DFT results

* TaW2MoP4 [Cm, no. 8], (001) biaxial strain, ε = -0.8%: PET-OMAD-S (machine-learned potential) strain energy 2.753 meV atom⁻¹, mean in-plane stress σ∥ (positive = tensile) -3.810 GPa
* Na3Cu3NAs [Pmmm, no. 47]: PET-OMAD-S (machine-learned potential) (remark: without LO-TO splitting) maximum zone-center phonon frequency (no LO-TO splitting) 892 cm^-1
* NbWTe4, 2D slab: BLYP DOS within ~0.2 eV of EF 0.667 states/eV per atom
* C5Si3 [P3m1, no. 156]: PBEsol E_f 0.4 eV atom⁻¹
* Ti3Nb3SnSb [R3, no. 146]: PBEsol DOS within ~0.2 eV of EF 1.411 states/eV per atom
* Ge3Si [R-3m, no. 166], (0001) biaxial strain, ε = +3%: GFN1-xTB (tight binding) atomic volume 25 A^3/atom
* TaC [F-43m, no. 216], +4.5% [001]/[110] shear strain: PET-MAD-S 1.6 (machine-learned potential) strain energy 7.600 meV atom⁻¹, τ_shear 3.918 GPa
* InAlP2 [P-4m2, no. 115], -1.5% (001) biaxial strain, out-of-plane dimension fixed: PBEsol0 (remark: doubtful: the step to a band edge, which was taken from another method's bands, may not hold here) calculated direct gap Eg,dir 3.167 eV; vs measured: In0.5Al0.5P (zincblende random alloy, F-43m): smallest direct gap = 2.6 eV (film, low-temperature optical absorption)